ZnBi [No. 61], +1.5% biaxial strain in the (001) plane
functional: GGA-PBEsol
average volume per atom: 26.7 Å³ per atom
lab value: unstrained ZnBi (P63mc): volume = 33.44 Å³/atom (diffraction)

Be4TeSe7 [No. 216]
functional: GGA-PBE
formation energy per atom: -0.29 eV atom⁻¹